Computed values

At the HSE level, ZnN4H8Cl2 (C2/m, no. 12) shows a calculated energy gap of 6.38 eV.
At the HSE level, Er4Te4O26S4 (P-1, no. 2) (remark: 4f levels left out) shows a calculated energy gap of 5.17 eV.
At the HSE level, LaSe2F (P-1, no. 2) shows a calculated energy gap of 1.79 eV.
According to HSE, Sc2SbN (P4/nmm, no. 129) has a calculated energy gap of 0.00 eV.
According to HSE, Ni2O3H3Cl (R-3m, no. 166) has a calculated energy gap of 4.12 eV.
As measured, UAs2 (P4/nmm) has a band gap of 0 eV (a metal, no gap). According to HSE, UAs2 (Pnma, no. 62) has a calculated energy gap of 0.00 eV.
According to r2SCAN+rVV10, NaKRb2Br4 (P2/m, no. 10) has a calculated energy gap of 4.78 eV.
According to HSE, SrGe2F6 (C2/c, no. 15) has a calculated energy gap of 5.34 eV.
Measurements on Li3N (P6/mmm) find a band gap of 2.2 eV (300 K). According to HSE, α-Li3N has a calculated energy gap of 2.00 eV.
At the HSE level, BaAgRbBr4 (P2_1/m, no. 11) shows a calculated energy gap of 4.07 eV.
According to r²SCAN, Zn23Zr6As (Fm-3m, no. 225) has a calculated energy gap of 0.00 eV.
In the lab, TaTe2 (C2/m) shows a band gap of 0 eV (metallic, no gap). At the HSE level, TaTe2 (R3m, no. 160) shows a calculated energy gap of 0.32 eV.